First-principles data

Task: estimate the GLLB-SC result for ordered Ga0.75Al0.25N [P-43m] (ε_biax = -0.8% in the (001) plane).
Answer: theoretical smallest direct gap 3.864 eV
As measured, Ga0.75Al0.25N (alloy, P63mc) has a band gap of 3.95 eV (film, 106 nm, 300 K, spectroscopic ellipsometry).

Q: What does PET-OMAD-S (machine-learned potential) give for CaAgZn [C2/m] (ε_biax = -1.5% in the (001) plane)?
A: The energy relative to the unstrained cell is 2.562 meV/atom and the mean in-plane stress, positive in tension is -1.300 GPa.

Task: estimate the PBEsol result for a sheet of indium(II) selenide.
Answer: lowest optical phonon at the zone centre (negative if imaginary) 36.40 cm⁻¹

Task: estimate the rev-vdW-DF2 result for chromium dibromide [P42/mnm].
Answer: volume 25.6 Å³ per atom

Q: What does B3LYP give for TiSi2O6 [C2]?
A: The theoretical smallest direct gap is 6.447 eV.

Task: estimate the GFN1-xTB (tight binding) result for ordered Ge0.5625Si0.4375 [Pm] (ε_biax = -2.4% in the (100) plane).
Answer: volume 22.5 Å³ per atom

Task: estimate the r2SCAN result for VWO5 [I4mm].
Answer: volume 16.4 Å³ per atom

Q: What does revPBE+D3(BJ) give for Cu3In2GaSe6 [P-4m2] (ε_biax = -1% in the (001) plane)?
A: The volume is 23.2 Å³ per atom.